DFT results

1. Pd5CuBe3 (I4mm, no. 107), spin-orbit: if heavy: phonons alone in r²SCAN, at 300 K phonon contribution to the electrical resistivity at room temperature at the r2SCAN level, with any spin-orbit coupling (SOC) correction included 5.25 micro-ohm cm, electron mean free path λ at room temperature (r2SCAN, with any SOC correction) 23.8 nm
2. LiYSn3Te5 (R3m, no. 160): HSE06+D3 net spin moment 0.0 μB/atom
3. LaWB4 (P6/mmm): r²SCAN formation energy per atom -0.3 eV atom⁻¹
4. NiMnF6 (R-3, no. 148), temperature: 300: r²SCAN+U (remark: without scattering by spins) r2SCAN+U Boltzmann-transport lattice thermal conductivity κl along the highest-κ direction at room temperature 12.04 W/m·K, orientation-averaged κph at room temperature with all elements monoisotopic (Boltzmann transport, r2SCAN with a Hubbard U correction) 9.70 W/m·K, lattice thermal conductivity along the a axis at room temperature from the Boltzmann transport equation with r2SCAN+U 8.48 W/m·K, b-axis lattice thermal conductivity κl at room temperature from Boltzmann transport theory at the r²SCAN+U level 8.48 W/m·K, r²SCAN+U Boltzmann transport lattice thermal conductivity κ_lat along [001] at room temperature 12.04 W/m·K
5. Ni14O15 (C2/m, no. 12): r²SCAN volume 9 A^3/atom
6. Sr2ZrGeO6 (Fm-3m, no. 225): PBE0 calculated min. direct gap 6.74 eV, calculated Eg^SOC 6.71 eV, crystal density 5.84 g/cc, ΔE vs. competing phases 26 meV atom⁻¹
7. K12WO6 (P-3, no. 147): r²SCAN, from the optical spectrum intraband plasma energy ħω_p 2.49 eV
8. La3Y9Sc7Ga12SbO48(10-11) (R3, no. 146): r²SCAN (remark: may be polar) E_surf 1.6 J/m²
9. CdGeTeO6 (P312): HSE net spin moment 0.0 μB/atom
10. TaBS (R3m, no. 160): r²SCAN+D4 net spin moment 0.0 μB/atom
11. Zn2Si5P4H4 (I-42d, no. 122): r²SCANh calculated min. direct gap 0.84 eV, crystal density 2.72 g/cc
12. InN(11-20) (R3m, no. 160): r²SCAN E_surf 1.5 J/m²
13. KUS3 (Pnma, no. 62): r²SCAN crystal density 4.49 g/cc, ΔE vs. competing phases 30 meV atom⁻¹, cohesive energy (E_coh) 4.65 eV atom⁻¹
14. Sc3CoC4 (Immm, no. 71): r²SCAN volume 11 A^3/atom [experiment: volume 11.11 Å³/atom (293 K, diffraction)]
15. Ti2Ta2O9(001) (C2/m, no. 12): r²SCAN VBM depth below vacuum 7.6 eV
16. Cd3Zn13O16 (Pmm2, no. 25): PBE0 net spin moment 0.0 μB/atom